Computed values

Within DFT-HSE06, GaAsF₆ (space group R3̄) is found to have a computed band gap of 5.5 eV.
Hf₄C₃ (space group C2/m) was studied in r²SCAN+rVV10, from the optical spectrum, where its plasma energy of the free electrons equals 3.94 eV.
As measured, AlLaO3 (R-3c) has a thermal conductivity of 11.5 W/(m K) (295 K, dc heated bar) and a thermal conductivity of 9 W/(m K) (295 K). Within DFT-r2SCAN, rhombohedral perovskite AlLaO₃ is found to have a lattice thermal conductivity along a at 300 K by the Boltzmann equation in r2SCAN of 9.01 W/(m K), a lattice thermal conductivity along b at 300 K by the Boltzmann equation in r2SCAN of 9.01 W/(m K), a lattice thermal conductivity along c at 300 K by the Boltzmann equation in r2SCAN of 11.26 W/(m K), a free path beyond which half of the heat is carried at 300 K by the Boltzmann equation in r2SCAN of 4.1 nm, a mean lattice thermal conductivity with one isotope of each element at 300 K by the Boltzmann equation in r2SCAN of 9.77 W/(m K) and a share of the heat-carrying phonons' scattering that is by four-phonon collisions at 300 K by the Boltzmann equation in r2SCAN of 10.7 %.
Within r²SCAN+rVV10, InPrBa₂Se₅ (space group Cmc2₁) is found to have a volume of 31 Å³ per atom.
Al₄W (space group Cmmm) was studied in DFT-r2SCAN, where its root-mean-square Fermi velocity equals 5.20 10⁵ m/s, its plasma frequency along a equals 3.87 eV, its plasma frequency along b equals 4.92 eV and its plasma frequency along c equals 6.35 eV.
Zn₂MgSe₃ (space group Cc) was studied in DFT-HSE06, where its formation energy equals -1.0 eV per atom.
Within DFT-r2SCAN, WMn₃O₆ (space group R3̄) is found to have a free path beyond which half of the heat is carried at 300 K by the Boltzmann equation in r2SCAN of 15.0 nm and a share of the heat-carrying phonons' scattering that is by four-phonon collisions at 300 K by the Boltzmann equation in r2SCAN of 12.0 %.
Sn3O4 (space group P21/c) was studied in DFT-r2SCAN, where its mean screening shift of O 1s equals 1.27 eV.
D019 SnFe₃ was studied in r²SCAN+DMFT at 600 K with a fixed double counting, paramagnetic, with an assumed rate for phonons, where its resistivity at 600 K by DMFT equals 134 μΩ cm and its Seebeck coefficient at 600 K by DMFT equals -8 μV/K.
B20 CoGe (space group P213) was studied in Meep, on r²SCAN, where its wire-grid extinction ratio at 193 nm equals 24.2 dB and its wire-grid transmittance at 193 nm equals 39 %.
Experiment gives Cs2LiLaB2O6 (Pbcm) a volume of 15.85 Å³/atom (296 K, diffraction). Cs₂LiLaB₂O₆ (space group Pbcm) was studied in DFT-r2SCAN, where its volume equals 16 Å³ per atom.
Within DFT-HSE06, ZnBaOSe (space group Cmcm) is found to have a magnetic moment of 0.0 μB per atom.
Within DFT-HSE06, NaInS2 (space group R-3m) is found to have a computed least direct gap of 3.04 eV.
CrLiCsO₄ (space group F4̄3m) was studied in DFT-r2SCAN, where its formation energy equals -2.2 eV per atom.
Tl2Se (space group P-3m1) was studied in HSE06+D3, where its computed band gap equals 0.0 eV.
The (110) surface plane of Al₂Ir₆B (space group Fm3̄m) was studied in DFT-r2SCAN, where its surface energy equals 2.3 J/m².
VMo2Re (space group Immm) was studied in r²SCAN, for the best-conducting or the mean polarisation (remark: above a zero of ε1 at 1.50 eV that is too damped to count), where its energy of the lowest plasmon for the best-conducting or the mean polarisation equals 11.39 eV.
HgCu₂O₄ (space group I4₁/a) was studied in DFT-r2SCAN, where its formation energy equals -0.6 eV per atom.
Within r²SCAN+U, NiTlNaF₆ (space group P3̄1c) is found to have a bulk modulus of 43 GPa.
Within r²SCAN+U, with PBEsol+U's ε∞, WO₂F (space group C2/c) is found to have a highest vibration at Γ, with the longitudinal shift of 934 cm⁻¹ and a largest principal refractive index of 2.64.
NaCl-type InTe was studied in DFT-PBEsol, where its magnetic moment equals 0.0 μB per atom.
orthorhombic K₃SbS₄ was studied in r²SCAN+rVV10, where its magnetic moment equals 0.0 μB per atom.
Mg₃Ca₄H₁₄ (space group P6̄2m) (start: r²SCAN) was studied in GW (G₀W₀@r²SCAN), where its computed band gap equals 5.6 eV.
Sn₂Sr₃O₇ (space group Cmcm) was studied in r²SCANh (remark: without LO-TO splitting), where its highest zone-center phonon equals 788 cm⁻¹.